First-principles data

cesium lutetium iodide (CsLuI₄) (I4₁/a); HSEsol; volume per atom: 50.7 Å³ per atom
MnZnAs (P21/m); r2SCAN meta-GGA; volume per atom: 16.3 Å³ per atom
Li₁₃Ga₅ intermetallic (P3̄m1); DFT (PBE); volume per atom: 15.9 Å³ per atom
cesium lithium aluminum fluoride (Cs₂LiAl₃F₁₂) (R3̄m); r2SCAN meta-GGA; volume per atom: 13.6 Å³ per atom [measured: volume = 13.71 Å³/atom (diffraction)]
sodium nickel manganese oxide (NaNiMnO₄) (P2₁/m); r²SCAN+U; volume per atom: 11.3 Å³ per atom
NaCeIO6 (P312); r2SCAN meta-GGA; volume per atom: 15.2 Å³ per atom
CaAlTaO5 (C2/c); r2SCAN meta-GGA; volume per atom: 12.6 Å³ per atom [measured: CaAlTaO5 (P21/c): volume = 12.47 Å³/atom (170 K, diffraction)]
alpha-CdP₂; r²SCAN+rVV10; volume per atom: 23.1 Å³ per atom [measured: volume = 23.07 Å³/atom (diffraction)]
LaGaO3 (I4/mcm); r2SCAN meta-GGA; volume per atom: 11.8 Å³ per atom [measured: LaGaO3 (Pnma): volume = 11.74 Å³/atom (diffraction)]
thallium titanium bromide (Tl₂TiBr₆) (I4/m); r²SCAN+rVV10; volume per atom: 29.7 Å³ per atom
Ge1 P1 Zr1 (P4/nmm); r2SCAN meta-GGA; volume per atom: 18.0 Å³ per atom
rubidium copper iron chloride (Rb₂CuFeCl₆) (R3̄m); r²SCAN+rVV10; volume per atom: 23.9 Å³ per atom
potassium arsenide (K₃As₇) (P6₃); r²SCAN+rVV10; volume per atom: 33.2 Å³ per atom
Ba2HoCu3O6 (P4/mmm); HSE06 hybrid DFT; volume per atom: 14.7 Å³ per atom
Mg₂PtAu₃ intermetallic (P4/mmm); r2SCAN meta-GGA; volume per atom: 16.8 Å³ per atom
scandium iron carbide (Sc₂Fe₂C₃) (C2/m); r2SCAN meta-GGA; volume per atom: 11.5 Å³ per atom
orthorhombic CoTe₂; r2SCAN meta-GGA; volume per atom: 22.4 Å³ per atom [measured: volume = 21.60 Å³/atom (diffraction)]
potassium palladium chromium fluoride (KPdCrF₆) (C2); r²SCAN+U; volume per atom: 16.0 Å³ per atom
ErHg intermetallic (Pm3̄m); DFT (PBE); volume per atom: 25.1 Å³ per atom [measured: volume = 24.21 Å³/atom (diffraction)]
Rh2NiSn (Fm-3m); DFT (PBE); volume per atom: 14.8 Å³ per atom [measured: volume = 14.44 Å³/atom (diffraction)]
Tl2BrCl (R-3m); r²SCAN+rVV10; volume per atom: 34.0 Å³ per atom
YFe4Sb2 (P42/mnm); r2SCAN meta-GGA; volume per atom: 17.7 Å³ per atom
I1 K5 O6 (C2/m); r2SCAN meta-GGA; volume per atom: 17.2 Å³ per atom
lanthanum magnesium platinum germanide (La₄Mg₂PtGe₃) (Immm); DFT (PBE); volume per atom: 26.1 Å³ per atom